Calculations on the (110) face of ordered Sn0.5Ge0.5O2 (space group I41md, No. 109) with r2SCAN yield a surface energy of 1.2 J/m2.
Calculations on Al4CO4 (space group Cmc21, No. 36) with HSE06 yield a calculated least direct gap of 5.35 eV.
Calculations on calcite-type FeBO3 (space group R-3c, No. 167) with r2SCANh yield a formation energy of -2.2 eV/atom.
With r2SCAN, we obtain for LuPtIn (space group P-62m, No. 189) a bulk modulus of 118 GPa.
With r2SCAN, we obtain for NdRhGe2 (space group Cmcm, No. 63) a density of 8.14 g/cm³, an energy above competing phases of -4 meV/atom and a states at Fermi level of 0.45 per eV per atom.
Calculations on Pt3Se4 (space group R-3m, No. 166) with r2SCAN+rVV10 yield a density of 10.67 g/cm³, an energy above competing phases of 24 meV/atom, a cohesive energy of 4.52 eV/atom and a states at Fermi level of 0.31 per eV per atom.
With r2SCAN, we obtain for Hf5Ge3 (space group P63/mcm, No. 193) a formation energy of -0.7 eV/atom.
Calculations on YSc2N3 (space group C2/m, No. 12) with r2SCAN yield a bulk modulus of 194 GPa.
Calculations on the (110) face of Er3GaS6 (space group Cmc21, No. 36) with r2SCAN yield a surface energy of 0.6 J/m2.
With r2SCAN, we obtain for Li2HfMoO6 (space group Pc, No. 7) a volume of 11 Å³/atom.
Calculations on KNd2NbO6 (space group C2/m, No. 12) with r2SCAN yield a shear modulus of 53 GPa and a Young's modulus of 136 GPa.
With HSE06, we obtain for ordered Cs1.5K3.5Au (space group Cmmm, No. 65) a calculated band gap of 0.0 eV.
With rev-vdW-DF2, we obtain for NbWS4 (space group Pm, No. 6) a magnetic moment of 0.0 μB/atom.
With r2SCAN, we obtain for Sc8CoZn2 (space group C2/m, No. 12) (remark: the magnetic order is undecided) a largest atomic moment of 1.33 μB, a magnetisation of 0.00 T, a size of the spin polarisation at Fermi level of 0.00 % and a lead of parallel spins over the best other order of -2 meV per magnetic atom.
Calculations on the (001) surface of K2AgVSe4 (space group Fddd) with r2SCAN+rVV10 yield a surface energy of 0.2 J/m2.
Calculations on LaYTe3 (space group Pnma, No. 62) with HSE06 yield a magnetic moment of 0.0 μB/atom.
With HSE06, we obtain for Te3SeO8 (space group P-1, No. 2) a calculated band gap of 4.0 eV.
Calculations on ordered Rb0.5K0.5Cl (space group R-3m, No. 166) with r2SCAN yield a formation energy of -2.2 eV/atom.
Calculations on Ni2Pd (space group I4/mmm, No. 139) (double counting: fixed, kelvin: 600) with r2SCAN+DMFT at 600 K with a fixed double counting, paramagnetic yield a paramagnet's gap by DMFT of 0.0 eV.
With r2SCAN+rVV10, for its lowest face, we obtain for rock-salt InSe (space group Fm-3m, No. 225) a surface energy of 0.25 J/m² and a work function of 4.68 eV. Experimentally, InSe (R3m) has a work function of 4.5 eV ((001) face, XPS secondary-electron cutoff).
Calculations on a niobium dopant on a tungsten site (NbW) in WO3 (space group Pnma, No. 62) with the study of a defect in HSE06 (with r2SCAN's lattice and size correction) yield a defect's donor level by HSE06, below the conduction-band bottom of 2.06 eV, a defect's acceptor level by HSE06, above the valence-band top of 1.04 eV and a defect's deepest level by HSE06, from the nearer band edge of 1.04 eV.
With r2SCAN, we obtain for MgCu3 (space group Pmmn, No. 59) a formation energy of 0.0 eV/atom.
Calculations on RbY3O5 (space group Pnma) with HSE06 yield a calculated least direct gap of 5.25 eV.
Calculations on the (001) face of TaGe (space group Pnma, No. 62) with r2SCAN yield a work function of 4.3 eV.